compound & space group & system & method & result & measured \\
\hline
wolframite-type MnMoO4 & - & - & PBE+U & largest spin moment on one atom 4.590 μB & - \\
Mn2Pb3O8 & C2 & - & DFT-r2SCAN & largest spin moment on one atom 1.760 μB & - \\
scandium bismuth manganese oxide (ScBiMn2O6) & R3 & - & DFT (LDA) & largest spin moment on one atom 4.198 μB & - \\
lanthanum iron aluminum boride (La2Fe2AlB2) & C2/c & - & DFT-PBE & largest spin moment on one atom 0.000 μB & - \\
KFeSnO4 & Pnma & - & DFT-r2SCAN & largest spin moment on one atom 4.010 μB & - \\
hafnium vanadium oxide (HfVO4) & P21 & ferromagnetic order & TPSS & largest spin moment on one atom 0.851 μB & - \\
yttrium nickel manganese oxide (Y2NiMnO6) & P-6m2 & - & DFT (LDA) & largest spin moment on one atom 3.456 μB & Y2NiMnO6 (P21/c): ordered moment 3.12 μB (for Mn, 10 K, neutron powder diffraction) \\
NaTiSi2O6 pyroxene & C2/c & +0.75% uniaxial deformation along [100] & DFT-PBE & largest spin moment on one atom 0.836 μB; energy relative to the unstrained cell 0.245 meV/atom; uniaxial stress, positive in tension 1.143 GPa & - \\